Simulation summary

zinc-blende ZnTe, +1.6% uniaxial strain along [111]
functional: DD-r²SCANH
calculated lowest direct band-gap energy E_dir: 2.397 eV
measured: unstrained ZnTe (zinc blende, F-43m): band gap = 2.25 eV

AlBN2 (R3m), at 4.5 GPa
functional: TM
calculated lowest direct band-gap energy E_dir: 3.922 eV

BaNb2O6 (C2/m), -1.6% uniaxial strain along [001]
functional: HSE
calculated lowest direct band-gap energy E_dir: 5.174 eV
total energy per atom referenced to zero strain: 1.639 meV per atom
uniaxial stress (+ tensile, − compressive): -2.138 GPa
measured: unstrained BaNb2O6 (C2221): band gap = 3.84 eV (powder, diffuse reflectance)

beta-Ga2O3 (C2/m)
functional: LMBJ
calculated lowest direct band-gap energy E_dir: 4.883 eV
measured: smallest direct gap = 4.9 eV (β, ARPES)

BiNO2F6 (Cmmm)
functional: HSE06+D3
calculated lowest direct band-gap energy E_dir: 5.310 eV

Cd3SnTe4 (I-42m)
functional: HSE
calculated lowest direct band-gap energy E_dir: 2.026 eV
mh* (harmonic average over directions): 0.607 m_e

ordered Cs0.5Rb0.5H2As (Pm)
functional: B3PW91
calculated lowest direct band-gap energy E_dir: 2.803 eV

gallium sesquitelluride (Ga2Te3) (I4_1md), +1.5% biaxial strain in the (001) plane, other dimensions held
functional: HSE
calculated lowest direct band-gap energy E_dir: 1.918 eV

Ca4AsSbO (I4mm), -0.8% biaxial strain in the (100) plane
functional: evGW@r²SCAN
calculated lowest direct band-gap energy E_dir: 2.839 eV

zinc zirconate (ZnZrO3) (R-3), on the lattice of ZnTiO3
functional: PBEsol+U
calculated lowest direct band-gap energy E_dir: 4.114 eV

ordered Hf0.25Zr0.5Ti0.25O2 (P-42m), +0.5% biaxial strain in the (100) plane
functional: optPBE-vdW
calculated lowest direct band-gap energy E_dir: 3.328 eV

O6SbYZn2 (R3)
functional: HISS
calculated lowest direct band-gap energy E_dir: 5.287 eV

calcium cadmium phosphide CaCd5P4 (P-3m1)
functional: HSE
calculated lowest direct band-gap energy E_dir: 0.996 eV

sodium scandium bismuth sulfide Na2ScBiS4 (P2/m)
functional: HSE
calculated lowest direct band-gap energy E_dir: 2.861 eV
Hill shear modulus: 31.23 GPa
Hill-averaged Young's modulus: 77.37 GPa
Poisson's ratio νH in the Hill approximation: 0.239
longitudinal sound speed in the polycrystalline material: 4.755 km/s
transverse sound velocity vt of the polycrystalline aggregate: 2.786 km/s

lithium magnesium borate (LiMgBO3) (P-1), on the lattice of LiCdBO3
functional: M06-2X
calculated lowest direct band-gap energy E_dir: 8.683 eV

ordered Ca2AsBr0.5I0.5 (R-3m), +3% shear strain between [11-20] and [1-100]
functional: DFT-LDA
calculated lowest direct band-gap energy E_dir: 1.586 eV